First-principles data

* hexagonal Nb-Mo-Co compound NbMoCo6 in P-6m2, #187, -1.5% uniaxial strain along [0001]: DFT (PBE) unit cell dimension a 5.151 Å, lattice constant c 4.054 Å, volumetric mass density 9.667 g/cm^3, average nearest-neighbor distance ⟨dNN⟩ 2.482 Å, shortest Co–neighbor distance in the first coordination shell 2.440 Å, maximum distance from Co to its first-shell neighbors 2.712 Å
* monoclinic Ge3Si3N8 in Pm, #6, -0.75% biaxial strain in the (100) plane: DFT (PBEsol) average electron effective mass 0.38 mₑ
* tetragonal nickel disilicide (NiSi2) in I4/mmm, #139: DFT (PBEsol) ΔEf -0.1 eV per atom [measured: NiSi2 (Fm-3m): formation enthalpy -20.85 kcal/mol (298 K)]
* Mn2ZrTiO6 in R3: DFT (PBEsol) (remark: doubtful) harmonic average of the effective mass of holes over crystal directions 3.484 mₑ
* tetragonal cobalt platinum silicide (Co2Pt3Si10) in I4/mmm, #139, at 1.5 GPa: DFT (PBEsol) D(E) averaged from about 0.4 eV below to about 0.4 eV above EF 0.179 states/eV per atom
* cubic mercury iron aluminum selenide (HgFeAl4Se8) in F-43m, #216: DFT (PBEsol) highest spin moment of any atom 3.232 Bohr magnetons
* monoclinic BiSbSe2I2 in P21/m, #11: PBE+D3(BJ) ΔEf -0.5 eV per atom
* monoclinic cobalt nickel silicide (CoNi3Si4) in Pm, #6, at 4 GPa: DFT (PBE) maximum distance from Si to its first-shell neighbors 2.654 Å, relative volume variation -2.209 %
* β-NiZn in Pm-3m, #221, -1.2% uniaxial strain along [001]: MACE-MPA-0 (machine-learned potential) average volume per atom 12 A^3/atom [measured: unstrained NiZn (Pm-3m): volume 12.30 Å³/atom (diffraction)]
* Ge7Sn in P3m1, +2% biaxial strain in the (0001) plane: HSE06 hybrid DFT (remark: doubtful: the step to a band edge, which was taken from another method's bands, may not hold here) theoretical energy gap 0.0 eV [measured: Ge7Sn (alloy, Fd-3m): band gap 0.49 eV (film, 4 K, photoluminescence peak)]
* tetragonal Cu-In-Sn compound Cu6InSn in P4/mmm, #123, on the lattice of Ag6InSn: revPBE theoretical energy gap 0.0 eV
* trigonal lanthanum lutetium aluminum oxide (LaLuAl2O6) in P-3m1, #164: r2SCAN meta-GGA unit cell dimension a 3.541 Å, lattice constant c 11.40 Å, volumetric mass density 6.221 g/cm^3, average nearest-neighbor distance ⟨dNN⟩ 1.939 Å, shortest Lu–neighbor distance in the first coordination shell 2.255 Å, maximum distance from Lu to its first-shell neighbors 2.255 Å
* tetragonal Ni-Au compound Ni7Au in P4/mmm, #123, -1.5% biaxial strain in the (001) plane: SevenNet-l3i5 (machine-learned potential) strain energy per atom 3.047 meV/atom, average in-plane stress (σxx + σyy)/2 (tensile > 0) -2.881 GPa
* rhombohedral rhodium telluride (Rh3Te8) in R-3, #148: r2SCAN meta-GGA D(E) averaged from about 0.4 eV below to about 0.4 eV above EF 0.294 states/eV per atom
* tetragonal HfGeSi2O8 in I-4m2, #119, -3% biaxial strain in the (001) plane: LAK average electron effective mass 0.41 mₑ
* cubic Ti-Co compound TiCo in Pm-3m, #221, at 4 GPa: DFT (PBEsol) average Fermi velocity 3.324 10⁵ m/s
* monoclinic gallium aluminum oxide (Ga3AlO6) in Cm, #8, at 2 GPa: DFT (PBE) average volume per atom 11 A^3/atom
* tetragonal calcium zinc oxide (CaZnO2) in P-4m2, #115: DFT-LDA average volume per atom 14 A^3/atom
* beta-LiPb: DFT (PBEsol) bulk modulus K 37 GPa
* orthorhombic barium zinc arsenide (BaZn2As2) in Pnma, #62, +3% uniaxial strain along [100]: r²SCANh theoretical energy gap 1.0 eV [measured: unstrained BaZn2As2 (tetragonal ThCr2Si2-type (beta), I4/mmm): band gap 0.23 eV (ceramic, four-probe dc conductivity)]
* monoclinic GeSi5N8 in Pm, #6, +3% biaxial strain in the (010) plane: DFT-LDA theoretical energy gap 3.4 eV
* MnRh6Co in P-6m2, -1.2% uniaxial strain along [1-100]: DFT (PBE) average volume per atom 14 A^3/atom
* rhombohedral CdB2ZrO6 in R-3, #148: MACE-MPA-0 (machine-learned potential) arithmetic mean of the Voigt and Reuss shear moduli 53.06 GPa, modulus of elasticity (Hill average) 139.4 GPa, elastic constant C11 247.3 GPa, elastic constant C12 100.1 GPa, elastic constant C13 81.82 GPa, elastic constant C33 146.5 GPa
* orthorhombic Fe-Co-Ni-Cu compound FeCo2Ni4Cu in Pmm2, #25: DFT (PBE) net spin moment 1.0 μB/atom
* LaScAl2O6 in R32: SevenNet-l3i5 (machine-learned potential) ΔEf -3.2 eV per atom
* trigonal Al3PAs2 in P3m1, #156: DFT (PBEsol) lowest optical-branch frequency at the BZ center (negative for an imaginary mode) 47.96 cm-1, mean high-frequency relative permittivity 9.122
* cubic indium aluminum arsenide (InAl3As4) in P-43m, #215, +2.25% uniaxial strain along [001], other dimensions held: PET-OMAD-S (machine-learned potential) strain energy per atom 3.430 meV/atom, tension-positive uniaxial stress 2.022 GPa
* monoclinic copper chromium oxide (Cu2Cr3O7) in P21/m, #11: PBE+U highest spin moment of any atom 2.880 Bohr magnetons
* tetragonal hafnium titanate (HfTiO4) in I-4m2, #119, +1.5% shear strain between [110] and [001]: DFT (PBEsol) (remark: doubtful) harmonic average of the effective mass of holes over crystal directions 2.542 mₑ
* tetragonal potassium tantalum bismuth oxide (K2TaBiO6) in P4/mmm, #123: DFT (PBE) (remark: doubtful) D(E) averaged from about 0.2 eV below to about 0.2 eV above EF 0.178 states/eV per atom
* Ta3Se4S2, sheet: DFT (PBEsol) E_vac − EF 4.8 eV
* SnBiSbSe4, free-standing 2D crystal: DFT-LDA (remark: doubtful: it includes the strain energy of another functional's geometry) ΔEf -0.3 eV per atom